{"compound": "C3 Ga2 Nb5", "space_group": "R-3m", "method": "PBEsol+DMFT", "largest persistent d-electron local moment in the paramagnet [Bohr magnetons]": 0.058, "largest equal-time local magnetic moment of any d shell [Bohr magnetons]": 1.695, "quasiparticle mass renormalisation": 1.071}
{"compound": "Cu1 In2 Pd1", "space_group": "P-6m2", "method": "DFT (r2SCAN)", "remark": "doubtful", "mean magnitude of the group velocity on the Fermi surface [10⁵ m/s]": 6.932}
{"compound": "CuCo2Sn2", "space_group": "Pmma", "method": "DFT-PBEsol", "V/N [Å^3/atom]": 14.9}
{"compound": "C14H12O8S4", "space_group": "P-1", "system": "uniaxially strained by +1.2% along [100]", "method": "r²SCAN+D3(BJ)", "unit cell dimension a [angstrom]": 6.940, "cell length b [angstrom]": 7.711, "cell length c [angstrom]": 8.361, "ρ_calc [g/cm^3]": 1.723, "average nearest-neighbour interatomic distance [angstrom]": 1.249, "minimum first-shell distance around H [angstrom]": 1.086, "measured": "C14H12O8S4 (P-1): a = 6.867, b = 7.878, c = 8.434 Å (single crystal, 100 K, single-crystal X-ray diffraction, on the paper's own axes)"}
{"compound": "Hf1 Mo5", "space_group": "Cmmm", "method": "vdW-DF3-opt1", "density of states N(E) averaged over approximately E_F ± 0.2 eV [states/eV per atom]": 0.475}
{"compound": "In1 Pt2 Ti2", "space_group": "P4/mbm", "method": "LAK", "remark": "doubtful: it includes the strain energy of another functional's geometry", "ΔH_f [eV atom⁻¹]": -0.83}
{"compound": "Fe3 Sn1", "space_group": "P63/mmc", "system": "uniaxially strained by +0.5% along [1-100]", "method": "DFT (r2SCAN)", "net magnetization [μB/atom]": 1.89, "measured": "unstrained Fe3 Sn1 (P63/mmc): saturation moment per atom 1.7 μB (single crystal, 2 K, SQUID magnetometry)"}
{"compound": "lithium hexahydridoplatinate(IV)", "space_group": "Fm-3m", "system": "uniaxially strained by -1% along [110]", "method": "vdW-DF-C09", "E_strained − E_unstrained [meV per atom]": 0.181, "axial stress under uniaxial loading (tensile positive) [GPa]": -0.763}
{"compound": "Cs1 Ge1 I1 O6", "space_group": "P312", "method": "LC-ωPBE", "computed minimum direct band gap [eV]": 10.30}
{"compound": "gamma titanium aluminide", "system": "uniaxially strained by +1.5% along [110]", "method": "EAM (force field)", "remark": "without LO-TO splitting", "top zone-centre optical mode [cm⁻¹]": 288}
{"compound": "Al4 Cu1 O8 Zn1", "space_group": "F-43m", "system": "at 2 GPa", "method": "DFT (r2SCAN)", "net magnetization [μB/atom]": 0.07}
{"compound": "Al3 As3 In4 P4", "space_group": "R3m", "system": "at 0.5 GPa", "method": "hybrid DFT (HSE06)", "computed minimum direct band gap [eV]": 1.599}
{"compound": "Au2 In2 Sn3", "space_group": "I4/mmm", "method": "DFT (LDA)", "density of states N(E) averaged over approximately E_F ± 0.2 eV [states/eV per atom]": 0.416}
{"compound": "Co1 Ir1 Rh1 V1", "space_group": "Pmmm", "system": "at 4 GPa", "method": "DFT-PBEsol", "V/N [Å^3/atom]": 12.3}
{"compound": "S6 Sn1 Ta1 V1", "space_group": "P-31m", "method": "rev-vdW-DF2", "remark": "not the ground state", "V/N [Å^3/atom]": 20.5}
{"compound": "Co5Ni2", "space_group": "I4/mmm", "system": "at 2 GPa", "method": "DFT-PBEsol", "V/N [Å^3/atom]": 10.3}
{"compound": "Mn2 Nb1 Te4", "space_group": "C2/m", "method": "DFT (r2SCAN)", "V/N [Å^3/atom]": 25.8}
{"compound": "Cu1 Ge1 La1", "space_group": "P-6m2", "system": "biaxially strained by +1.5% in the (0001) plane", "method": "DFT-PBEsol", "density of states N(E) averaged over approximately E_F ± 0.2 eV [states/eV per atom]": 0.637, "mean magnitude of the group velocity on the Fermi surface [10⁵ m/s]": 2.830, "E_strained − E_unstrained [meV per atom]": 5.091, "mean in-plane normal stress in the tension-positive convention [GPa]": 2.620}
{"compound": "Ru3 Ti5", "space_group": "Im-3m", "method": "HSE12s", "remark": "without LO-TO splitting", "top zone-centre optical mode [cm⁻¹]": 340}
{"compound": "Li2Ta2SeS3", "space_group": "P3m1", "method": "DD-r²SCANH", "computed band-gap energy [eV]": 1.16}
{"compound": "Mg1 Pd3", "space_group": "Pmmn", "system": "at 6 GPa", "method": "DFT-PBEsol", "density of states N(E) averaged over approximately E_F ± 0.2 eV [states/eV per atom]": 0.746}
{"compound": "Au3 Cu1", "space_group": "I4/mmm", "method": "hybrid DFT (HSE06)", "density of states N(E) averaged over approximately E_F ± 0.2 eV [states/eV per atom]": 0.213, "mean magnitude of the group velocity on the Fermi surface [10⁵ m/s]": 14.17, "G_H [GPa]": 24.70, "modulus of elasticity (Hill average) [GPa]": 70.05, "elastic constant C11 [GPa]": 156.8, "elastic constant C12 [GPa]": 145.5}
{"compound": "As2 Cu3 O8", "space_group": "P-1", "system": "uniaxially strained by -0.75% along [100]", "method": "DFT (r2SCAN)", "remark": "not the ground state", "V/N [Å^3/atom]": 11.8, "measured": "unstrained As2 Cu3 O8 (P21/c): volume 11.89 Å³/atom (diffraction)"}
{"compound": "C3H12AlN", "space_group": "R3m", "method": "HISS", "average electron effective mass [m_e]": 1.60}